First-principles data

* Y4Te3Se2S2 (C2/m): r2SCAN + SOC intrinsic conductivity per unit relaxation time (σ/τ) along the best-conducting principal axis at T = 900 K 0.0030 ×10¹⁸ per Ω m s, relaxation-time-normalized conductivity at 900 K (undoped, second-highest principal value) 0.00034 ×10¹⁸ per Ω m s, undoped electrical conductivity normalised by relaxation time τ (third principal axis, 900 K) 0.00030 ×10¹⁸ per Ω m s
* Mg2TeSe (I-42d): r2SCAN and r2SCAN+rVV10 electronic dielectric constant 4.67, vibrational part of the static dielectric constant 2.37, index of refraction 2.16, birefringence 0.003, electronic zero-frequency reflectivity R(0) 0.135, electronic polarisability 15.5 Å³ per formula unit
* Cu2MgSnSe4 (P-42m), holes: r2SCAN + SOC (remark: The undoped crystal's own electrons and holes change the coefficient by 10 μV/K or more up to 10²⁰ per cm³ at 300 K, up to 10²¹ at 600 K and up to 10²¹ at 900 K, and the second set's often at heavier doping and lower temperature too. Those values, of which some even have their sign reversed, hang on the overlap, and on giving electrons and holes the same relaxation time. r2SCAN can close a real gap. HSE06 gives these bands a gap of 0.40 eV) 600 K Seebeck coefficient when doped to 1e+18 carriers per cubic centimeter -1 μV K⁻¹, 600 K Seebeck coefficient when doped to 1e+19 carriers per cubic centimeter 5 μV K⁻¹, 600 K Seebeck coefficient when doped to 1e+20 carriers per cubic centimeter 66 μV K⁻¹, 600 K Seebeck coefficient when doped to 1e+21 carriers per cubic centimeter 120 μV K⁻¹
* Li2CuO2 (Immm): DFT-r2SCAN total magnetic moment per atom 0.00 μB per atom [observed: saturation moment per atom 0.198 μB (single crystal, in a saturating field, 1.45 K, pulsed-field magnetization to 60 T)]